With GW (G0W0 from HSE06), we obtain for a neutral Ti-on-Sr antisite (Ti(Sr)) in cubic O₃SrTi (space group Pm3̄m) (40-atom cell) (remark: doubtful: the cell's symmetry or starting geometry may have kept it from a lower structure) a calculated maximum gap around the Fermi energy of 1.582 eV and a calculated energy of the lowest unoccupied state relative to the highest occupied state of 1.582 eV. When undoped O3SrTi (Pm-3m) is measured, the band gap is 3.2 eV (powder, photoelectrochemical photocurrent spectrum).

With DFT (LDA), we obtain for a neutral Si-on-Ge antisite (Si(Ge)) (site 5 of 5) in Ge₅N₈Si (space group Pm) (28-atom cell) a calculated maximum gap around the Fermi energy of 2.546 eV and a calculated energy of the lowest unoccupied state relative to the highest occupied state of 2.546 eV.

With DD-RSH-CAM, we obtain for a neutral Te-on-Zn antisite (Te(Zn)) (next to 1 S and 3 Te) in STe₃Zn₄ (space group Amm2) (32-atom cell) a calculated maximum gap around the Fermi energy of 1.531 eV and a calculated energy of the lowest unoccupied state relative to the highest occupied state of 1.531 eV.

With HISS, we obtain for a neutral Zr-on-Hf antisite (Zr(Hf)) (next to 6 Se) in Hf₂S₃Se₅Zr₂ (space group P1) (24-atom cell) a calculated maximum gap around the Fermi energy of 1.254 eV and a calculated energy of the lowest unoccupied state relative to the highest occupied state of 1.254 eV.

With hybrid DFT (HSE06), we obtain for a substitutional N impurity at the S site (N(S)) in Cu₂GeS₂Te (space group Imm2) (1 in 10) a calculated maximum gap around the Fermi energy of 0.997 eV and a calculated energy of the lowest unoccupied state relative to the highest occupied state of 0.000 eV.

With hybrid DFT (HSE06), we obtain for a neutral K interstitial (Kᵢ) in CsCu₃K₂Sb₂ (space group R3̄m) (32-atom cell) a calculated maximum gap around the Fermi energy of 1.181 eV and a calculated energy of the lowest unoccupied state relative to the highest occupied state of 0.000 eV.

With DFT (r2SCAN), we obtain for a neutral missing Se atom (v(Se)) (next to 1 Mo and 2 Nb) in a sheet of Mo₂NbSe₆ (27-atom cell) (remark: doubtful: the moment doesn't fit the electron count, so bands are partly filled on this k-mesh) a calculated maximum gap around the Fermi energy of 0.702 eV and a calculated energy of the lowest unoccupied state relative to the highest occupied state of 0.000 eV.

Calculations on a neutral missing As atom (v(As)) (site 3 of 3) in Al₄As₃P (space group Pmn2₁) (32-atom cell) with DFT-PBEsol (remark: doubtful) yield a calculated maximum gap around the Fermi energy of 0.307 eV.

With TM, we obtain for Cd₂Te₇Zn₅ (space group R3m) a calculated maximum gap around the Fermi energy of 1.107 eV and a calculated energy of the lowest unoccupied state relative to the highest occupied state of 1.107 eV.

With DFT-PBEsol, we obtain for a substitutional Zr impurity at the Ti site (Zr(Ti)) in BaO₃Ti (space group Amm2) (12.5% Zr) a calculated maximum gap around the Fermi energy of 2.261 eV and a calculated energy of the lowest unoccupied state relative to the highest occupied state of 2.261 eV. Experimentally, BaO3Ti (P4mm) has a band gap of 3.2 eV (undoped).

Calculations on neutral H at an interstitial site (Hᵢ) in GeS₄Sb₂ (space group R3m) (28-atom cell) with DFT (r2SCAN) yield a calculated maximum gap around the Fermi energy of 0.386 eV and a calculated energy of the lowest unoccupied state relative to the highest occupied state of 0.000 eV.

Calculations on cubic perovskite F₃MgTl with hybrid DFT (HSE06) yield a calculated maximum gap around the Fermi energy of 5.240 eV and a calculated energy of the lowest unoccupied state relative to the highest occupied state of 5.240 eV.

With DFT (r2SCAN), we obtain for a substitutional P impurity at the O site (P(O)) in rhombohedral GaLaO₃ (4.17% P) a calculated maximum gap around the Fermi energy of 1.961 eV. In experiments on undoped GaLaO3 (orthorhombic perovskite, Pnma), the band gap is 4.4 eV.

Calculations on Ag₂S₂SeTe (space group Cmc2₁) with DFT (r2SCAN) yield a calculated maximum gap around the Fermi energy of 1.400 eV and a calculated energy of the lowest unoccupied state relative to the highest occupied state of 1.400 eV.

With TPSSh, we obtain for Sb substituting for Bi in Sr3Bi2 (space group R-3c) (1 in 12) a calculated maximum gap around the Fermi energy of 1.080 eV and a calculated energy of the lowest unoccupied state relative to the highest occupied state of 1.080 eV.

With hybrid DFT (HSE06), we obtain for a substitutional N impurity at the P site (N(P)) (site 1 of 2) in AsGa₄P₂Sb (space group P222₁) (1 in 8) (remark: doubtful) a calculated maximum gap around the Fermi energy of 0.373 eV.

Calculations on a substitutional Fe impurity at the Cu site (Fe(Cu)) in delafossite CuO₂Sc (space group R3̄m) (1 in 7) with TM (remark: doubtful: the run may have ended in a false, metastable or unconverged electronic or spin state) yield a calculated maximum gap around the Fermi energy of 0.885 eV and a calculated energy of the lowest unoccupied state relative to the highest occupied state of 0.000 eV. Experimentally, undoped CuO2Sc (3-layer polytype, R-3m) has an optical gap of 3.88 eV (powder, UV-vis absorption spectra).

Calculations on Mn substituting for W in CaWO4 (space group I41/a) (25% Mn) with r²SCAN+rVV10 (remark: doubtful) yield a calculated maximum gap around the Fermi energy of 1.156 eV.

Calculations on a neutral missing Ni atom (v(Ni)) (site 3 of 3) in Ni₅O₈ (space group C2/m) (26-atom cell) with hybrid DFT (HSE06) (remark: not the ground state) yield a calculated maximum gap around the Fermi energy of 1.022 eV, a calculated energy of the lowest unoccupied state relative to the highest occupied state of 1.022 eV, a net spin magnetic moment per cell of 4 μ_B and a largest on-site spin moment of 1.676 μ_B.

Calculations on a neutral missing Zn atom (v(Zn)) in Cd₃Mg₃O₈Zn₂ (space group Amm2) (32-atom cell) with LC-ωPBE (remark: doubtful: the run may have ended in a false, metastable or unconverged electronic or spin state) yield a calculated maximum gap around the Fermi energy of 1.914 eV, a calculated energy of the lowest unoccupied state relative to the highest occupied state of 0.000 eV and a largest on-site spin moment of 0.362 μ_B.

With CAM-B3LYP, we obtain for a neutral As-on-Bi antisite (3-fold site) in Bi4As2S3 (space group P-3m1) (36-atom cell) (remark: doubtful: the k-mesh, or the interpolation on it, may be too coarse) a calculated maximum gap around the Fermi energy of 2.864 eV and a calculated energy of the lowest unoccupied state relative to the highest occupied state of 2.864 eV.

Calculations on Ca substituting for Sr in Sr2AgAuO4 (space group C2/m) (1 in 6) with DD-r²SCANH yield a calculated maximum gap around the Fermi energy of 2.897 eV and a calculated energy of the lowest unoccupied state relative to the highest occupied state of 2.897 eV.

With HSEsol, we obtain for a neutral missing Te atom (v(Te)) in a sheet of InSiTe₃ (30-atom cell) (remark: doubtful: the step to a band edge, which was taken from another method's bands, may not hold here) a calculated maximum gap around the Fermi energy of 1.396 eV and a calculated energy of the lowest unoccupied state relative to the highest occupied state of 1.396 eV.

With hybrid DFT (HSE06), we obtain for Cd4Al6O12S (space group I-43m) a calculated maximum gap around the Fermi energy of 4.355 eV and a calculated energy of the lowest unoccupied state relative to the highest occupied state of 4.355 eV.